Computed values

InGaSb2 (Pmn21) by PBEsol (remark: without LO-TO splitting) -> highest optical phonon frequency at Γ 209 cm^-1
InGa3P2Sb2 (Amm2) by PBEsol -> V/N 25.5 Å3/atom
MoSi2-type PdTi2, uniaxial [100] strain of -1.5% by r²SCAN -> V/N 15.9 Å3/atom; vs expt.: unstrained PdTi2 (I4/mmm): volume = 16.00 Å³/atom (diffraction)
ZrPd2Al (Fm-3m), on the lattice of ZrPd2In by HSE06 -> average DOS within approximately ±0.2 eV of the Fermi level 0.570 states/eV per atom, mean magnitude of the group velocity on the Fermi surface 4.938 10⁵ m/s
BaLi2GeSe2S2 (Fmm2, orthorhombic) by AM05 -> effective mass of electrons 0.42 mₑ
PbSiN2 (I-42d, tetragonal) by PBEsol -> lowest optical phonon frequency at Γ (imaginary shown as negative) -181.1 cm^-1
2H-molybdenum ditelluride, shear strain of +3.6% between the [11-20] and [0001] directions by LDA -> lowest optical phonon frequency at Γ (imaginary shown as negative) 24.46 cm^-1
wurtzite magnesium selenide, (10-10) biaxial strain, ε_∥ = -4.5%, ε_⊥ = 0 by BLYP (remark: without LO-TO splitting) -> highest optical phonon frequency at Γ 312 cm^-1
NbLu2NaO6 (R3, rhombohedral) by PBEsol -> theoretical energy gap 3.74 eV
ordered Ge0.75Si0.25 (R3m, rhombohedral) by AM05 -> V/N 22.3 Å3/atom
Zn2NiSr (R3m, rhombohedral) by LDA -> average DOS within approximately ±0.2 eV of the Fermi level 0.552 states/eV per atom, mean magnitude of the group velocity on the Fermi surface 5.597 10⁵ m/s
AlBN2 (P-4m2, tetragonal), P = 10 GPa by r²SCAN -> theoretical energy gap 3.65 eV